Calculated properties

| crystal | space group | case | measured | functional | remark | result |
|---|---|---|---|---|---|---|
| ordered Cd0.2Zn0.8Te (100) surface | I-4 | 14.6 Å slab | - | HSE | - | mean nearest-neighbour (NN) spacing 2.603 Å; vertical distance between the film's topmost and bottommost nuclei 14.62 Å; minimum nearest-neighbour distance 2.462 Å |
| Sr4ZnIn | P4/mmm | - | - | SevenNet-0 (machine-learned potential) | - | formation energy from the elements -0.2 eV/atom |
| ordered Hf0.5Zr0.5In0.5Al0.5 | P4mm | - | - | HSE | - | density of states within about 0.4 eV of the Fermi energy 0.530 states/eV per atom |
| Zr3As2 (001) surface | Pnma | 10.1 Å slab | - | r2SCAN+D3(BJ)-ATM | - | work function Φ 3.9 eV |
| zirconium monophosphide (ZrP) | R3m | neutral Zr_i center, P-rich case, periodic cell with 28 atoms | - | r²SCAN | - | defect formation energy 7.1 eV |
| LuLaO2 | R-3m | neutral H_i center, 28-site supercell, all Δμ = 0 relative to the elemental phases | - | GGA-PBEsol | - | defect formation energy 0.1 eV |
| Fe3Co4 | R-3m | - | - | r²SCAN | - | density of states within about 0.4 eV of the Fermi energy 0.468 states/eV per atom; spin polarisation of the electronic states near the Fermi level -47.07 %; max. atomic spin moment m_s 2.926 Bohr magnetons |
| AgSn (101) surface | I4/m | 8.9 Å slab | - | r²SCAN | - | work function Φ 4.3 eV |
| Mg2CdHgSe4 | I-42m | Au substituting for Hg, 1 in 4 | - | r²SCAN | - | substitutional energy 1.5 eV |
| ordered Ga0.75Al0.25P0.25Sb0.75 | P3m1 | - | - | SevenNet-l3i5 (machine-learned potential) | - | elastic stiffness c44 19.26 GPa; Poisson's ratio (Hill) 0.296; Vickers hardness (empirical model) 3.295 GPa; polycrystalline longitudinal sound velocity 3.922 km/s; shear sound speed (polycrystalline) 2.110 km/s; Debye temperature (elastic) 234.4 K |
| vanadium(III) oxyfluoride (VOF) | P4_12_12 | (001) slab, 12.1 Å slab | - | HSE | - | calculated band gap E_g 2.2 eV |
| Li2ReI6 | P-31m | - | - | r2SCAN+rVV10 | not the ground state | V/N 33 Å³/atom |
| Nb3Rh | Fm-3m | - | Nb3Rh (Pm-3n): band gap = 0 eV (a metal, no gap) | HSE | - | calculated band gap E_g 0.0 eV |
| AgCu3 (001) surface | Imma | 14.8 Å slab | - | r²SCAN | - | mean nearest-neighbour (NN) spacing 2.541 Å; vertical distance between the film's topmost and bottommost nuclei 13.06 Å; minimum nearest-neighbour distance 2.469 Å |
| LaGa2Ge2 (11-20) surface | P-3m1 | 6.6 Å slab | - | r²SCAN | - | density of states within about 0.2 eV of the Fermi energy 0.286 states/eV per atom |
| Zn2Ga2N2SO | Pm | - | - | PBEsol+D3(BJ) | doubtful: it includes the strain energy of another functional's geometry | energy of mixing ΔE_mix (reference states: ZnGaNO and ZnGaNS, both in space group Pmc21) 64.91 meV/atom |
| TiW3 (0001) surface | R-3m | 4.6 Å slab | - | r2SCAN+rVV10+SOC | - | calculated band gap E_g 0.0 eV |
| ZrNi2Si2 (100) surface | I4/mmm | 11.2 Å slab | - | mBEEF | - | work function Φ 4.7 eV |
| SrNi5P2 | Immm | (100) surface, 9.1 Å film | - | r²SCAN | - | mean nearest-neighbour (NN) spacing 2.300 Å; vertical distance between the film's topmost and bottommost nuclei 7.990 Å; minimum nearest-neighbour distance 2.139 Å |
| In2Ga2Al2P3Sb2As | P1 | - | - | r²SCAN | doubtful: the gap is so narrow that the bands may be inverted | m_h* (harmonic average over directions) 0.192 m0 |
| MgVO3 | Cmcm | - | - | PBEsol+DMFT | - | maximum dynamically screened moment of a d shell in the paramagnetic state 1.010 Bohr magnetons; largest instantaneous d-shell magnetic moment 1.584 Bohr magnetons |
| copper(III) fluoride (CuF3) | - | isolated sheet | - | r2SCAN+D3(BJ)-ATM | - | IP 10.2 eV |
| ordered PbSnTe0.5S1.5 | P4/mmm | - | - | r²SCAN | - | calculated band gap E_g 0.0 eV |
| Sc8P3S4O | R-3m | - | - | AM05 | - | density of states within about 0.4 eV of the Fermi energy 0.401 states/eV per atom |